Simulation summary

crystal & symmetry & case & functional & remark & result & experimental value \\
\hline
Sr2HfTiO6 & Amm2 & - & MACE-MPA-0 (machine-learned potential) & - & bulk elastic modulus 134 GPa & - \\
hcp nickel & - & - & DFT-PBEsol & without LO-TO splitting & maximum zone-center phonon frequency (no LO-TO splitting) 305 cm-1 & - \\
CaSrTi2O6 & Pmm2 & -0.5% biaxial strain in the (001) plane & DFT-PBE & - & effective mass of electrons 0.68 mₑ & - \\
W6RhPt & P4/mmm, #123 & -2% biaxial strain in the (001) plane & DFT (r2SCAN) & - & V/N 15.4 A^3/atom & - \\
2H-AuAlO2 & - & +1% biaxial strain in the (0001) plane, other dimensions held & PBE+D3 & - & computed electronic band gap 0.68 eV & - \\
Sn2SbS2Cl3 & Cmc21, #36 & - & rev-vdW-DF2 & - & density ρ 3.916 g/cm^3; average distance from each atom to its closest neighbor 2.644 Å; unit-cell edge length a 4.029 Å; lattice constant b 13.84 Å; cell length c 16.11 Å; ⟨d⟩ from the Cl site to its 2 NNs 2.759 Å & - \\
CoFe & R-3m, #166 & - & EAM (force field) & - & energy difference ΔE with respect to the C2/m phase 37.89 meV/atom & - \\
RbBr (rubidium bromide) & Pm-3m, #221 & -1% biaxial strain in the (001) plane & PET-OMat-S+D3(BJ) (machine-learned potential) & - & strain energy per atom 0.892 meV/atom; direction-averaged in-plane stress σip (positive for tension) -0.418 GPa & - \\
Mg6CdZnSe8 & Cmmm & - & HSE06@PBE & - & computed lowest direct band-gap energy E_dir 1.112 eV & - \\
Ag5CuSn2 & Pmm2 & +4.5% shear strain between [010] and [100] & DFT-PBE & - & D(E) averaged from about 0.2 eV below to about 0.2 eV above EF 0.290 states/eV per atom; strain energy per atom 3.145 meV/atom; shearing stress (τ) 1.213 GPa & - \\
AlN & Fm-3m & - & DFT-PBE & - & Hill shear modulus 215.1 GPa; Young's modulus E in the Hill approximation 502.4 GPa; elastic tensor component C11 422.5 GPa; elastic tensor component C12 166.6 GPa; elastic tensor component C44 304.7 GPa & AlN (P63mc): shear modulus 131 GPa, Young's modulus 308 GPa (298 K) \\
Cs2GeI6 & Fm-3m, #225 & -2.4% uniaxial strain along [110] & SevenNet-0 (machine-learned potential) & without LO-TO splitting & maximum zone-center phonon frequency (no LO-TO splitting) 131 cm-1 & - \\
In4NAs3 & R3m, #160 & - & DFT-PBEsol & - & V/N 25.3 A^3/atom & - \\
Ba3In2O3Te3 & Imm2 & - & DFT-PBEsol & - & ΔHf -1.42 eV atom⁻¹ & - \\
Janus SnSSe & P3m1, #156 & +1% biaxial strain in the (0001) plane & PBE+D3(BJ) & - & V/N 24.3 A^3/atom & - \\
RbSnBr3 & Pm-3m & +0.5% biaxial strain in the (111) plane & DFT-PBE & - & V/N 40.8 A^3/atom & - \\
HfTi3N2 & Pmn21 & +2.4% biaxial strain in the (001) plane & PET-OMAD-S (machine-learned potential) & - & V/N 13.1 A^3/atom & - \\
GeGaSbTe4 & I-4m2, #119 & - & DFT-PBE & - & ΔHf -0.02 eV atom⁻¹ & - \\
VW & Cmmm & -1% biaxial strain in the (001) plane & MACE-MPA-0 (machine-learned potential) & - & strain energy per atom 4.350 meV/atom; direction-averaged in-plane stress σip (positive for tension) -4.748 GPa & - \\
Mg2CdZn3O6 & P3m1 & +2% biaxial strain in the (11-20) plane & HSE06@PBE & - & computed electronic band gap 2.57 eV & - \\
Na4FeB2O6 & Pnnm, #58 & - & DFT (r2SCAN) & - & maximum site-projected spin moment 3.660 Bohr magnetons & - \\
IrRh2Al & P4/mmm, #123 & - & PET-OMat-S (machine-learned potential) & - & elastic tensor component C44 140.0 GPa; isotropic Poisson ratio (VRH) 0.276; longitudinal sound speed in the polycrystalline material 5.549 km s⁻¹; polycrystalline shear wave velocity 3.085 km s⁻¹; Debye temperature from elastic constants 424.3 K & - \\
ZnSiO3 (zinc metasilicate) & Cm, #8 & - & rigid-ion Morse (force field) & - & V/N 10.0 A^3/atom & ZnSiO3 (C2/c): volume 11.05 Å³/atom (diffraction) \\
NiFe2 & Fm-3m, #225 & - & DFT (r2SCAN) & - & D(E) averaged from about 0.2 eV below to about 0.2 eV above EF 0.760 states/eV per atom; mean Fermi speed 3.510 10⁵ m/s; spin polarization P close to the Fermi level -66.01 %; maximum site-projected spin moment 3.078 Bohr magnetons & - \\